Simulation summary

[rVV10] C8H6S2 (P21/c), ε_[001] = -0.75%, uniaxial: harmonic average of the effective mass of holes over crystal directions = 4.064 m_e, strain energy = -0.023 meV/atom, tension-positive uniaxial stress = 0.022 GPa
[TPSS] Hf2TiSiO8 (P2/m): harmonic average of the effective mass of holes over crystal directions = 1.847 m_e
[PBEsol] La2AlLuO6 (Pm), ε_[001] = +2%, uniaxial (remark: doubtful): harmonic average of the effective mass of holes over crystal directions = 2.213 m_e
[r²SCAN+D3(BJ)] TiSHCl (R3m): harmonic average of the effective mass of holes over crystal directions = 1.105 m_e, median ħω of optical transitions = 4.423 eV
[PBEsol] Lu2AlNbO7 (Cm), (001) biaxial strain, ε∥ = +1.6%, ε⊥ = 0 (remark: doubtful): harmonic average of the effective mass of holes over crystal directions = 3.286 m_e
[PBEsol] AuSb3O6 (P2/m) (remark: doubtful: the gap is so narrow that the bands may be inverted): harmonic average of the effective mass of holes over crystal directions = 1.691 m_e
[PBEsol] CaBi2HfO6 (R3) (remark: doubtful): harmonic average of the effective mass of holes over crystal directions = 2.607 m_e
[LDA] Li2MgCl2Br2 (Cmmm) (remark: doubtful): harmonic average of the effective mass of holes over crystal directions = 0.757 m_e
[TASK] chalcopyrite ZnSiP2 (I-42d): harmonic average of the effective mass of holes over crystal directions = 0.310 m_e [observed: hole mass = 0.4 m_e]
[GFN1-xTB (tight binding)] ZrS3 (zirconium trisulfide) (Cmcm) (remark: doubtful: it relaxed to a cell whose proportions differ from the given one's by over 8%): harmonic average of the effective mass of holes over crystal directions = 1.706 m_e [observed: ZrS3 (P21/m): hole mass = 0.49 m_e (along a, nano-ARPES)]
[r²SCAN] CaPbTi2O6 (Amm2) (remark: doubtful): harmonic average of the effective mass of holes over crystal directions = 1.574 m_e
[LDA] C10H12P2O4 (P-1), P = 1 GPa: harmonic average of the effective mass of holes over crystal directions = 1.825 m_e
[LDA] Sr2BiSbO6 (C2/m) (remark: doubtful): harmonic average of the effective mass of holes over crystal directions = 1.108 m_e
[GLLB-SC] InAlPAs (Pmm2): harmonic average of the effective mass of holes over crystal directions = 0.248 m_e
[PBEsol] LiAg2NbSe4 (P-42m): harmonic average of the effective mass of holes over crystal directions = 0.691 m_e, G_VRH = 8.25 GPa, E_VRH = 21.50 GPa, elastic stiffness constant C11 = 55.29 GPa, elastic stiffness constant C12 = 9.45 GPa
[HSE12s+SOC] C11H12FIN4O3 (P1), at 2 GPa (remark: doubtful): harmonic average of the effective mass of holes over crystal directions = 1.935 m_e
[rVV10] C18H12P4 (P-1), P = 1 GPa: harmonic average of the effective mass of holes over crystal directions = 0.792 m_e
[r²SCAN+D3(BJ)] C14H8Se2 (P21/c), (100) biaxial strain, ε∥ = +2%, ε⊥ = 0: harmonic average of the effective mass of holes over crystal directions = 3.162 m_e
[r²SCAN+D3(BJ)] CH7Ga3O (P-1), (010) plane strained biaxially by -3.6%: harmonic average of the effective mass of holes over crystal directions = 1.017 m_e
[MGGAC] Mo2S2SeTe, sheet, +2.4% biaxial strain in its plane: harmonic average of the effective mass of holes over crystal directions = 2.349 m_e
[LDA] C5FeO5 (C2/c) (remark: doubtful): harmonic average of the effective mass of holes over crystal directions = 7.556 m_e
[PBEsol] CsK2TlCl4 (P2/m), (010) biaxial strain, ε∥ = +1.5%, ε⊥ = 0: harmonic average of the effective mass of holes over crystal directions = 1.865 m_e, median ħω of optical transitions = 8.573 eV, strain energy = 1.580 meV/atom, average in-plane stress (tensile positive) = 0.587 GPa
[r²SCAN+rVV10] W3Se2Te4 (P3m1), ε_[1-100] = +0.8%, uniaxial: harmonic average of the effective mass of holes over crystal directions = 0.622 m_e, strain energy = 0.681 meV/atom, tension-positive uniaxial stress = 1.156 GPa
[r²SCAN+rVV10] SbAlCl6 (C2/m): harmonic average of the effective mass of holes over crystal directions = 2.396 m_e
[r²SCAN] BaPtTeS6 (P312): harmonic average of the effective mass of holes over crystal directions = 1.577 m_e, G_VRH = 18.15 GPa, E_VRH = 48.41 GPa, elastic stiffness constant C11 = 91.38 GPa, elastic stiffness constant C12 = 47.58 GPa
[rVV10] Ge2H12B2N2 (P21/c), P = 1 GPa: harmonic average of the effective mass of holes over crystal directions = 1.245 m_e
[r²SCAN+rVV10] C2H9N11O8 (C2/c), P = 0.5 GPa: harmonic average of the effective mass of holes over crystal directions = 5.355 m_e
[LDA] PbGe2SeTe2 (Cm): harmonic average of the effective mass of holes over crystal directions = 0.284 m_e
[PBEsol+D3(BJ)] AlTe (aluminum monotelluride) (C2/m), cell parameters taken from GaTe: harmonic average of the effective mass of holes over crystal directions = 0.467 m_e
[r²SCAN] InHgGaF6 (P312): harmonic average of the effective mass of holes over crystal directions = 1.299 m_e, median ħω of optical transitions = 5.690 eV
[PBEsol] hafnon (hafnium silicate), +1% strain along the [001] axis, no transverse cell relaxation (remark: doubtful: two programs disagree under PBEsol): harmonic average of the effective mass of holes over crystal directions = 2.350 m_e
[PBEsol] CsRbSn2O3 (R-3m), +3.6% [1-100]/[0001] shear strain: harmonic average of the effective mass of holes over crystal directions = 0.205 m_e, strain energy = 1.348 meV/atom, shearing stress = 0.499 GPa